{"formula": "EuI2", "sg": "P21/c", "xc": "PBEsol", "lattice parameter a [Å]": 7.430, "b lattice parameter [Å]": 8.106, "lattice constant c [Å]": 7.770, "mass density [g cm⁻³]": 5.820, "average nearest-neighbor distance ⟨dNN⟩ [Å]": 3.227, "angle between the a and c axes of the conventional cell [deg]": 98.24, "experiment": "a = 7.632, b = 8.251, c = 7.907 Å (powder XRD, on the paper's own axes), density 5.5 g/cm³ (monoclinic, 298 K)"}
{"formula": "Pb2SnS2Te", "sg": "P-3m1", "case": "(11-20) surface, 4.3 Å film", "xc": "SG4", "surface energy σ [J m-2]": 0.21}
{"formula": "NaSrCuF6", "sg": "P312", "case": "Sr_i⁰ defect, supercell size: 27 atoms, reference: pure elements", "xc": "PBEsol", "defect formation enthalpy ΔHf [eV]": -7.80}
{"formula": "TaCo5", "sg": "Cmmm", "xc": "PBEsol", "frequency of the lowest Γ-point optical mode (negative values denote imaginary frequencies) [cm⁻¹]": 134.7}
{"formula": "(010)-oriented Cu2GeSeTe2 surface", "sg": "Imm2", "case": "slab thickness = 12.3 Å", "xc": "rVV10", "WF [eV]": 4.84}
{"formula": "rock-salt InAs", "sg": "Fm-3m", "case": "P substituting for As, 1 in 16", "xc": "r2SCAN", "near-Fermi-level density of states (DOS, window half-width ≈ 0.4 eV) [states/eV per atom]": 0.524}
{"formula": "Ti3RhPt2", "case": "thin film exposing the (110) face, film thickness ca. 8 Å, Miller indices {110} in the underlying tetragonal lattice, Ni substitution at the outermost Pt positions", "xc": "HISS", "WF [eV]": 4.05}
{"formula": "IrCoAl2", "case": "thin film exposing the (110) face, around 10 angstroms thick, outermost aluminum swapped out for copper", "xc": "r2SCAN", "remark": "doubtful", "WF [eV]": 4.89}
{"formula": "Co2Pt3", "sg": "Fmmm", "xc": "HSE06", "near-Fermi-level density of states (DOS, window half-width ≈ 0.4 eV) [states/eV per atom]": 0.396, "spin polarisation of the electronic states near the Fermi level [%]": -35.25, "highest spin magnetic moment among all atomic sites [μB]": 2.433}
{"formula": "Nb2Pd", "sg": "I4/mcm", "case": "(101) surface, 4.0 Å film", "xc": "r2SCAN", "average nearest-neighbor distance ⟨dNN⟩ [Å]": 2.485, "height difference between the highest and lowest nuclei in the film [Å]": 2.295, "shortest nearest-neighbor distance [Å]": 2.388}
{"formula": "antiperovskite Sr3SnO", "sg": "Pm-3m", "case": "Se_Sn defect, 1-in-8 replacement", "xc": "PBEsol", "remark": "doubtful", "energy of substitution [eV]": -0.24}
{"formula": "(110)-oriented CsClF surface", "sg": "I4/mmm", "case": "slab thickness = 12.0 Å", "xc": "LDA", "remark": "doubtful: it includes the strain energy of another functional's geometry", "surface energy σ [J m-2]": 0.16}